First-principles data

Crystal & Space group & Case & lab value & Functional & Remark & Average volume per atom [Å³/atom] \\
\hline
cubic LaAlO3 & Pm-3m & - & volume 11.08 Å³/atom (diffraction) & DFT-r2SCAN & - & 11 \\
Cr$_{3}$VW$_{2}$ & Amm2 & - & - & DFT-PBEsol & - & 13 \\
GeSe$_{8}$SiSn$_{2}$ & P$\bar{1}$ & - & - & BEEF-vdW & - & 27 \\
Mg2EuAs2 & P-3m1 & -0.5% biaxial strain in the (0001) plane & - & DFT-PBEsol & - & 23 \\
BaSi$_{2}$ & P6/mmm & +1% [11$\bar{2}$0] uniaxial strain & unstrained BaSi2 (P6/mmm): volume 26.87 Å³/atom (diffraction) & DFT (LDA) & - & 24 \\
CoNb$_{2}$ & I4/mcm & - & - & AM05 & - & 15 \\
BGa$_{2}$N$_{2}$P & Imm2 & - & - & DFT-PBEsol & - & 12 \\
C$_{2}$Ge$_{2}$SnV$_{3}$ & Pmm2 & - & - & DFT-r2SCAN & doubtful & 17 \\